DFT results

r²SCAN run on tetragonal YSi₅ (P-4m2) finished: theoretical band gap E_g = 0.00 eV
r2SCAN+rVV10 run on orthorhombic ZrO₄C (Pbcm) finished: theoretical band gap E_g = 4.53 eV
r2SCAN+rVV10 run on hexagonal MoV₂S₆ (P6₃/mmc) finished: theoretical band gap E_g = 0.00 eV
r²SCAN run on orthorhombic Ta₃N₂ (Pmn2₁) finished: theoretical band gap E_g = 0.00 eV
r2SCAN+U run on orthorhombic RbTlFeCrVO₉P (Pnma) finished: theoretical band gap E_g = 1.83 eV
r2SCAN+U run on triclinic In₂Ni₂O₅ (P-1) finished: theoretical band gap E_g = 1.24 eV
r²SCAN run on monoclinic TaGe₉ (P2₁/c) finished: theoretical band gap E_g = 0.00 eV
DD-r2SCANH run on tetragonal AlPO₄ (P4₂/mnm) finished: theoretical band gap E_g = 10.65 eV; vs measured: AlPO4 (phase not stated): optical gap = 8.1 eV
r2SCAN+rVV10 run on monoclinic CrAlScFeTe₆ (P2₁/m) finished: theoretical band gap E_g = 0.53 eV
HSE run on chalcopyrite SnMgP₂ finished: theoretical band gap E_g = 2.11 eV
HSE06+D3 run on monoclinic BTe₂O₄F₃ (Pc) finished: theoretical band gap E_g = 5.00 eV
r2SCAN+rVV10 run on La2O2Se (P-3m1) finished: theoretical band gap E_g = 2.72 eV
HSE run on NiTi2NbN5 (Cm) finished: theoretical band gap E_g = 1.71 eV
HSE06 with spin-orbit coupling run on trigonal BiBr (P-3m1) finished: theoretical band gap E_g = 0.96 eV; vs measured: BiBr (C2/m): band gap = 0.22 eV (infrared absorption at room temperature)
r²SCAN run on tetragonal Al₂GeS (I-42d) finished: theoretical band gap E_g = 1.49 eV
HSEsol run on trigonal Pt₂RbS₃ (P-3m1) finished: theoretical band gap E_g = 2.24 eV